Computed values

| formula | symmetry | system | functional | remark | largest spin moment on one atom [μB] | observed |
|---|---|---|---|---|---|---|
| CaMnF2I2 | R-3m, #166 | at the lattice parameters of CaHgF2I2 | RPBE | - | 4.363 | - |
| MnNiTi2O6 | R3 | - | PBE+U | - | 4.580 | - |
| MnS | Cmc21, #36 | at the lattice parameters of MnSe | DFT-r2SCAN | - | 4.371 | unstrained MnS (α, Fm-3m): ordered moment = 5 μB (for Mn, 4.2 K) |
| CuCoAl2 | P4/mmm, #123 | at the lattice parameters of TiCoAl2 | WC | doubtful | 0.000 | - |
| Ba2CoMnO5 | Ima2, #46 | - | PBE+U | - | 3.850 | - |
| Sr2ZrVO6 | P4/mmm, #123 | +4.5% biaxial (001) strain at constant perpendicular cell length | DFT-HSE06 | doubtful: the run may have ended in a false, metastable or unconverged electronic or spin state | 0.954 | - |
| MnCoF4 | P-4m2 | - | PBE+U | - | 4.680 | - |
| Li3Fe3NiO8 | R-3m, #166 | - | rSCAN | - | 4.072 | - |
| LaGdCr2O6 | P4/mmm, #123 | - | PBE+U | - | 6.850 | - |
| CuFeRh2F12 | P-1, #2 | - | HSEsol | - | 4.133 | - |
| BiNiO3 | R3c, #161 | magnetic moments reversed on every other (0001) plane | DFT-PBE | doubtful | 0.001 | BiNiO3 (P-1): ordered moment = 1.76 μB (for Ni, 5 K, neutron powder diffraction) |
| Sr3Fe2O5 | Immm | -1% biaxial strain in the (001) plane | HSEsol | - | 3.336 | Sr3Fe2O5 (Immm): ordered moment = 2.76 μB (for Fe, at 1.4 K, by neutron diffraction, on a powder) |
| Ruddlesden–Popper Sr2FeO3F | - | - | DFT-PBEsol | - | 3.287 | - |
| FeNiF4 | Cmmm | - | DFT-r2SCAN | - | 3.413 | - |
| ordered VCl1.5Br1.5 | - | sheet, at the lattice parameters of Ti2Cl3Br3 | DFT-HSE06 | - | 1.766 | - |
| CsFeTiO4 | Imm2, #44 | - | DFT-r2SCAN | - | 3.940 | - |
| MnC2N2S2 | - | sheet | r²SCAN+rVV10 | - | 1.058 | - |
| NaNiVF6 | P42nm, #102 | - | PBE+U | - | 1.880 | - |
| K5Cr8O16 | P-1, #2 | - | PBE+U | - | 2.940 | - |
| EuAu2B2 | Fddd, #70 | - | PBE+U | - | 6.710 | - |
| MnNi4In | P63mc, #186 | - | DFT-PBE | - | 3.670 | - |
| Mg12LuMn4Al12 | I-42m, #121 | - | DFT-PBE | - | 3.470 | - |
| AgCr3F10 | P63mc | - | PBE+U | - | 2.930 | - |
| MnZn3P2O9 | C2/m, #12 | - | DFT-r2SCAN | - | 4.600 | - |
| Sr5V4O15 | P-3m1, #164 | - | PBE+U | - | 0.000 | - |
| MgMnSeTe | Pm, #6 | +2% [001] uniaxial strain | DFT (LDA) | - | 4.008 | - |
| NiFeF5 | C2/c, #15 | - | PBE+U | - | 4.430 | - |
| VMn2AlO6 | R3, #146 | - | BLYP | not the ground state | 4.066 | - |
| Pd2Ni3 | Immm, #71 | magnetic moments reversed on every other (110) plane | DFT (LDA) | - | 0.449 | - |
| Cs3CoBr5 | I4/mcm, #140 | - | DFT-HSE06 | - | 2.621 | - |
| ordered Ba0.5Ca0.5MnO3 | P-6m2, #187 | - | DFT-PBE | not the ground state | 2.720 | - |
| FeTe | - | sheet | DFT-r2SCAN | - | 2.642 | - |